DFT results

We ran DFT (PBEsol) on ordered Mg0.75Zn0.25Te [P-43m, #215] and found that its volume is 31.9 Å³/atom.

When ordered Ta0.5Nb0.5C [R-3m, #166] is calculated with DFT (PBE), the volume is 11.2 Å³/atom.

We ran DFT (PBE) on S4SnTi [Imma, #74] (2 GPa) and found that its volume is 21.6 Å³/atom.

We ran optB88-vdW on KSrZrNbO6 [F-43m] and found that its volume is 13.7 Å³/atom.

When ordered W0.5Mo0.5Co3 [P-6m2, #187] (-2% uniaxial strain parallel to [0001]) is calculated with PET-OMat-S (machine-learned potential), the volume is 11.4 Å³/atom.

We ran DFT (PBE) on Mg7CdO8 [P2/m] and found that its volume is 10.1 Å³/atom.

When O6Pb2Zr [C222, #21] (1.5 GPa) is calculated with r2SCAN+SOC, the volume is 24.8 Å³/atom.

When IP2S4Sc [P4/mmm, #123] is calculated with PET-MAD-S 1.6 (machine-learned potential), the volume is 24.5 Å³/atom.

We ran rVV10 on BN2Sb [C2/m, #12] and found that its volume is 14.1 Å³/atom.

When CoSi [F-43m, #216] is calculated with GFN1-xTB (tight binding), the volume is 17.4 Å³/atom.

When 2H-SiC [P63mc] is calculated with PET-OMAD-S (machine-learned potential), the volume is 10.4 Å³/atom. When it is measured, the volume is 10.34 Å³/atom (diffraction).

When Hf3NbN4 [R-3m] is calculated with RPBE, the volume is 11.7 Å³/atom.